## CsSmS2 (space group P63/mmc, no. 194)
r2SCAN+rVV10 results
mean atomic volume: 29.9 A^3/atom

## CsPdF3 (space group P63/mmc, no. 194)
DFT (r2SCAN) results
remark: the magnetic order is undecided
net magnetic moment μ: 0.00 μB per atom

## LiHfI4 (space group P-1, no. 2)
hybrid DFT (HSE06) results
computed E_g^dir: 1.22 eV

## Y2Te3 (space group R-3m, no. 166)
r2SCAN+rVV10 results
net magnetic moment μ: 0.00 μB per atom

## GdYb4O5 (space group I4/mmm, no. 139)
DFT (r2SCAN) results
mean atomic volume: 13.8 A^3/atom

## SrHgF3 (space group P-3m1, no. 164)
G0W0 from r2SCAN (with r2SCAN's spin-orbit coupling added) results
computed lowest direct G₀W₀ quasiparticle gap including SOC: 5.20 eV
computed offset of the smallest direct gap above the band gap in G0W0 with SOC: 1.48 eV

## TaNbS (space group P4/nmm, no. 129)
r2SCAN+rVV10 results
net magnetic moment μ: 0.00 μB per atom

## BeAlAsTe (space group P3m1, no. 156)
r2SCAN+rVV10 results
net magnetic moment μ: 0.00 μB per atom

## Y2MgS4 (space group Cmc21)
hybrid DFT (HSE06) results
heat of formation: -2.10 eV/atom

## LiMnO2 (space group P21)
r2SCAN+U+rVV10 results
mean atomic volume: 9.3 A^3/atom
experiment: LiMnO2 (Pmmn): volume 9.26 Å³/atom (diffraction)

## GdMg8Ag (space group P21/m, no. 11)
DFT (r2SCAN) results
remark: the magnetic order is undecided
net magnetic moment μ: 0.00 μB per atom

## Fe2Cr3O8 (space group C2/m, no. 12)
hybrid DFT (HSE06) results
heat of formation: -2.00 eV/atom